CsCl-type AlIr was studied in DFT (r2SCAN), where its melting temperature equals 2618 K. Experimentally, it has a melting point of 2393 K (phase-diagram study by thermal analysis). matlockite (PbFCl) was studied in DFT-PBEsol, where its melting temperature equals 694.9 K. When it is measured, the melting point is 874 K (PbFCl type). Within DFT-PBEsol, cuprite cuprous oxide is found to have a melting temperature of 1105 K. When it is measured, the melting point is 1483 K. rock-salt BaSe (Fm-3m) was studied in DFT (r2SCAN), where its melting temperature equals 2342 K. Experiment gives it a melting point of 2053 K. B20 RuGe (at 2 GPa) was studied in DFT (r2SCAN), where its melting temperature equals 1664 K. Measurements on RuGe (P213) at ambient pressure find a melting point of 1783 K (differential thermal analysis). rock-salt RbCl (Fm-3m) (at 1.5 GPa) was studied in DFT (r2SCAN), where its melting temperature equals 1099 K. In experiments on RbCl (NaCl structure, Fm-3m) at ambient pressure, the melting point is 990 K. zinc-blende mercury telluride was studied in DFT (r2SCAN), where its melting temperature equals 804.9 K. As measured, it has a melting point of 943 K (handbook value). B20 cobalt monosilicide (P213) was studied in DFT (r2SCAN), where its melting temperature equals 1941 K. When it is measured, the melting point is 1733 K. chalcopyrite ZnSiAs2 (I-42d) was studied in DFT-PBEsol, where its melting temperature equals 1049 K. Experiment gives it a melting point of 1350 K (approximate). rock-salt potassium iodide (at 4 GPa) was studied in DFT (r2SCAN), where its melting temperature equals 1317 K. In experiments on KI (Fm-3m) at ambient pressure, the melting point is 954 K (evaluated literature value). Within DFT (r2SCAN), B20 PtAl (P213) (at 2 GPa) is found to have a melting temperature of 1764 K. As measured, PtAl (P213) at ambient pressure has a melting point of 1827 K. rock-salt CaO (Fm-3m) (at 4 GPa) was studied in DFT (r2SCAN), where its melting temperature equals 3415 K. Measurements on CaO (cubic, Fm-3m) at ambient pressure find a melting point of 3171 K. alpha-lithium oxide was studied in DFT (r2SCAN), where its melting temperature equals 1583 K. In experiments on it, the melting point is 1705 K. stannite-type copper cadmium tin selenide was studied in DFT (r2SCAN), where its melting temperature equals 893.2 K. As measured, it has a melting point of 782 °C (tetragonal, incongruent). clausthalite (lead selenide) (at 0.5 GPa) was studied in DFT-PBEsol, where its melting temperature equals 1327 K. Measurements on PbSe (rock salt, Fm-3m) at ambient pressure find a melting point of 1080 °C. chalcopyrite CuGaS2 (I-42d) was studied in DFT-PBEsol, where its melting temperature equals 1324 K. Experiment gives CuGaS2 (I-42d) a melting point of 1550 K. Within DFT (r2SCAN), wurtzite mercury selenide is found to have a melting temperature of 881.5 K. As measured, HgSe (sphalerite, F-43m) has a melting point of 1070 K. D019 GaTi3 was studied in DFT (r2SCAN), where its melting temperature equals 1518 K. stannite CZTS was studied in DFT-PBEsol, where its melting temperature equals 976.2 K. When Cu2ZnSnS4 (I-4) is measured, the melting point is 1253 K (incongruent, peritectic). Within DFT-PBEsol, chalcopyrite zinc tin arsenide is found to have a melting temperature of 758.1 K. When it is measured, the melting point is 1050 K. antifluorite potassium telluride was studied in DFT-PBEsol, where its melting temperature equals 871.6 K. In experiments on it, the melting point is 1193 K (differential thermal analysis). Within DFT (r2SCAN), B1 sodium bromide is found to have a melting temperature of 974.6 K. In experiments on it, the melting point is 1020 K (CRC Handbook value). B1 lead sulfide was studied in DFT (r2SCAN), where its melting temperature equals 1321 K. When it is measured, the melting point is 1077 °C (stoichiometric composition, total vapour pressure 0.3 atm). Within DFT (r2SCAN), rock-salt potassium chloride (Fm-3m) (at 3 GPa) is found to have a melting temperature of 1269 K. Experiment gives KCl (cubic, Fm-3m) at ambient pressure a melting point of 1045 K.